| compound | symmetry | case | method | remark | result | measured |
|---|---|---|---|---|---|---|
| anti-CdI2-type dititanium oxide | - | (10-10)-oriented surface, 15.3 Å thick film | PBE | - | average DOS within approximately ±0.2 eV of the Fermi level 0.927 states/eV per atom | - |
| Ta2C | - | (10-10) film, about 8 Å thick, with W for the outermost Ta | PBEsol | - | average DOS within approximately ±0.2 eV of the Fermi level 0.624 states/eV per atom | - |
| Si2CGe | R3m, No. 160 | (11-20)-oriented surface, 6.8 Å thick film | r2SCAN | - | average DOS within approximately ±0.2 eV of the Fermi level 0.162 states/eV per atom | - |
| TiVSi4 | P2/c, No. 13 | (001)-oriented surface, 4.1 Å thick film | revPBE | - | average DOS within approximately ±0.2 eV of the Fermi level 0.703 states/eV per atom | - |
| hcp silver | - | (0001)-oriented surface, 19.1 Å thick film | LDA+SOC | - | average DOS within approximately ±0.2 eV of the Fermi level 0.300 states/eV per atom | - |
| ThCr2Si2-type BaPd2As2 | - | (100)-oriented surface, 8.9 Å thick film | PBEsol | - | average DOS within approximately ±0.2 eV of the Fermi level 0.412 states/eV per atom | - |
| TiTa2Si6 | C222 | (001) surface, 19.7 Å film | vdW-DF2 | - | average DOS within approximately ±0.2 eV of the Fermi level 0.495 states/eV per atom | - |
| W4Mo | R-3m | (0001) surface, 9.1 Å film | PBEsol | - | average DOS within approximately ±0.2 eV of the Fermi level 0.714 states/eV per atom | - |
| face-centered cubic cobalt | - | - | PBEsol | - | average DOS within approximately ±0.2 eV of the Fermi level 1.182 states/eV per atom; average band velocity magnitude at EF 3.697 10⁵ m/s; spin polarization around the Fermi energy -73.16 %; largest local spin magnetic moment μ_spin 1.684 μ_B | Co (cubic close-packed (fcc), nanocrystalline, Fm-3m): ordered moment 1.8 μB (film, 21.6 nm, for Co, 300 K, SQUID magnetometry) |
| Na2MnN2 | P-3m1, No. 164 | - | PBEsol | - | average DOS within approximately ±0.2 eV of the Fermi level 0.374 states/eV per atom; spin polarization around the Fermi energy 45.81 %; largest local spin magnetic moment μ_spin 2.329 μ_B | - |
| AlVSe2Te2 | Pm, No. 6 | ultrathin sheet, layer count 2 | vdW-DF-C09 | - | average DOS within approximately ±0.2 eV of the Fermi level 0.484 states/eV per atom; largest local spin magnetic moment μ_spin 1.086 μ_B | - |
| MnFe6 | C2/m | (100) surface, 8.7 Å film | BLYP | - | average DOS within approximately ±0.2 eV of the Fermi level 1.108 states/eV per atom; spin polarization around the Fermi energy 11.42 %; largest local spin magnetic moment μ_spin 2.775 μ_B | - |
| B19 MoIr | Pmma | (100) surface, 6.7 Å film | PBE | - | average DOS within approximately ±0.2 eV of the Fermi level 1.106 states/eV per atom | - |
| VS2 | P-3m1 | - | LDA | - | average DOS within approximately ±0.2 eV of the Fermi level 0.683 states/eV per atom; average band velocity magnitude at EF 3.442 10⁵ m/s | - |
| ordered Hf0.5Zr0.5As2 | Pmn21, No. 31 | (100)-oriented surface, 3.6 Å thick film | LDA | - | average DOS within approximately ±0.2 eV of the Fermi level 0.248 states/eV per atom | - |
| InBi | - | (100) film, about 7 Å thick, with Sb for the outermost Bi | PBEsol | - | average DOS within approximately ±0.2 eV of the Fermi level 0.589 states/eV per atom | - |
| CaZn2Sb2 | P-3m1, No. 164 | - | PBE | - | average DOS within approximately ±0.2 eV of the Fermi level 0.044 states/eV per atom | - |
| ordered TiSi0.5Ge0.5 | P2/m, No. 10 | (110)-oriented surface, 9.1 Å thick film | BLYP | - | average DOS within approximately ±0.2 eV of the Fermi level 0.775 states/eV per atom | - |
| Au3In | I4/mmm, No. 139 | (100)-oriented surface, 4.1 Å thick film | PBE | doubtful | average DOS within approximately ±0.2 eV of the Fermi level 0.292 states/eV per atom | - |
| RbLi4La | P6/mmm, No. 191 | (11-20)-oriented surface, 7.8 Å thick film | PBE | doubtful | average DOS within approximately ±0.2 eV of the Fermi level 0.791 states/eV per atom | - |
| EuSrO2 | P4/mmm, No. 123 | (110)-oriented surface, 7.7 Å thick film | PBE | - | average DOS within approximately ±0.2 eV of the Fermi level 0.657 states/eV per atom; spin polarization around the Fermi energy 82.88 %; largest local spin magnetic moment μ_spin 6.622 μ_B | - |
| LaAgAl3 | I4mm, No. 107 | (100)-oriented surface, 13.1 Å thick film | LDA | doubtful | average DOS within approximately ±0.2 eV of the Fermi level 0.460 states/eV per atom | - |
| quaternary Heusler VFeCoAl | F-43m, No. 216 | (110)-oriented surface, 4.0 Å thick film | PBEsol | - | average DOS within approximately ±0.2 eV of the Fermi level 0.903 states/eV per atom; largest local spin magnetic moment μ_spin 0.002 μ_B | - |
| GeSiC | Imm2, No. 44 | (010)-oriented surface, 5.1 Å thick film | PBEsol | - | average DOS within approximately ±0.2 eV of the Fermi level 0.418 states/eV per atom | - |